{"formula": "TiAuCu2", "sg": "P4/mmm", "xc": "DFT (PBE)", "DOS near EF (about ±0.2 eV) [states/eV per atom]": 0.764, "spin polarization near EF [%]": 24.65, "largest on-site spin moment [Bohr magnetons]": 0.315}
{"formula": "cuprite (Cu2O)", "case": "uniaxial strain ε = +2% along [110]", "xc": "DFT (PBEsol)", "mean atomic volume [Å3/atom]": 12.8, "expt.": "unstrained Cu2O (Pn-3m): volume 12.97 Å³/atom (diffraction)"}
{"formula": "Pt5RuGe2Si", "sg": "Pm", "xc": "DFT (PBEsol)", "DOS near EF (about ±0.2 eV) [states/eV per atom]": 0.544}
{"formula": "GeSb2S2Te2", "sg": "Cm", "case": "at 1 GPa", "xc": "DFT (PBEsol)", "calculated electronic band gap [eV]": 0.00}
{"formula": "PbHg5S6", "sg": "Pm", "xc": "DFT (PBE)", "mean atomic volume [Å3/atom]": 28.1}
{"formula": "NbMo2ReS8", "sg": "P-6m2", "xc": "revPBE", "DOS near EF (about ±0.4 eV) [states/eV per atom]": 0.393, "spin polarization near EF [%]": 9.41, "largest on-site spin moment [Bohr magnetons]": 0.338}
{"formula": "BAlSb2", "sg": "P-4m2", "case": "uniaxial strain ε = +1.2% along [110]", "xc": "DFT (PBE)", "mean lateral strain ε_lat [%]": -0.354}
{"formula": "WO3", "sg": "Pm-3m", "xc": "TPSS", "Hill shear modulus [GPa]": 128.7, "Hill Young's modulus EH [GPa]": 328.1, "C11 [GPa]": 636.9, "C12 [GPa]": 46.34, "C44 [GPa]": 68.08}
{"formula": "CaZn6O7", "sg": "Imm2", "xc": "rigid-ion Morse (force field)", "Hill shear modulus [GPa]": 28.52, "Hill Young's modulus EH [GPa]": 79.86, "Poisson's ratio (Voigt–Reuss–Hill average)": 0.400, "longitudinal sound velocity vl (polycrystalline) [km/s]": 5.724, "transverse sound velocity vt of the polycrystalline aggregate [km/s]": 2.337, "θD from elastic constants [K]": 340.6}
{"formula": "WMo2N3", "sg": "P63/mmc", "case": "at 5 GPa", "xc": "r2SCAN meta-GGA", "(V − V0)/V0 [%]": -1.284}
{"formula": "A15 Mo3Ga", "sg": "Pm-3n", "case": "under an applied pressure of 1.5 GPa", "xc": "DFT (PBEsol)", "DOS near EF (about ±0.2 eV) [states/eV per atom]": 0.443}
{"formula": "BaPbTi2O6", "sg": "I4mm", "case": "+1.6% biaxial strain in the (001) plane", "xc": "DFT (PBEsol)", "remark": "doubtful", "orientationally averaged effective hole mass (harmonic average) [m_e]": 0.941}